Calculated properties

According to r2SCAN, the (101) surface of SrAu2In2 (space group Pnma) has a specific surface energy of 0.78 J/m2.
At the r2SCAN level, the (112) surface of HfZr2Ir3 (space group Immm) shows a specific surface energy of 2.00 J/m2.
At the HSE06 level, BaSn2O5 (space group Cmce) shows an E_form of -1.93 eV per atom.
According to r2SCAN, Pd3PtS4 (space group P4_2/m) has a calculated density of 7.71 g cm⁻³, a decomposition energy (negative if stable) of 4 meV per atom and a cohesive energy (E_coh) of 4.21 eV per atom.
According to r²SCAN+rVV10, Rb2CuTaS4 (space group Fddd) has a self-trapped hole (STH) level above E_v of 0.46 eV and a self-trapping energy E_ST of a hole of 0.13 eV.
According to r²SCAN+rVV10, hexagonal Laves phase TaV2 (spin polarization neglected) has a volume per atom of 14.8 Å3/atom. As measured, TaV2 (Fd-3m) has a volume of 15.29 Å³/atom (diffraction).
At the r2SCAN level, MgZrO3 (space group R3c) shows a calculated bandgap of 5.30 eV.
According to r2SCAN, Cd2P2O7 (space group C2/m) has a magnetic moment per atom of 0.00 Bohr magnetons per atom.